WC gives GaAl2N2P (P21) (remark: doubtful) an electron band mass of 0.23 m_e. DFT (PBE) predicts that TaNbO5 (Imma) has a cell parameter a of 3.861 angstrom, a lattice parameter b of 7.771 angstrom, a cell length c of 13.16 angstrom, a theoretical density of 5.954 g/cc and an average nearest-neighbor distance ⟨d_NN⟩ of 1.943 angstrom. DFT (LDA) gives Co (Fm-3m) (spins ferromagnetic) a DOS near E_F (about ±0.4 eV) of 1.270 states/eV per atom, a spin polarization ratio near the Fermi energy of -53.97 % and a largest local spin magnetic moment μ_spin of 1.646 μ_B. In the lab, Co (cubic close-packed (fcc), nanocrystalline, Fm-3m) shows an ordered moment of 1.8 μB (film, 21.6 nm, for Co, 300 K, SQUID magnetometry). MACE-MPA-0 (machine-learned potential) gives KSbO2 (R-3m) a Voigt–Reuss–Hill shear modulus of 32.35 GPa, a Hill-averaged Young's modulus of 84.33 GPa, a stiffness matrix element C11 of 138.5 GPa, a stiffness matrix element C12 of 67.87 GPa, a stiffness matrix element C13 of 38.68 GPa and a stiffness matrix element C33 of 96.94 GPa.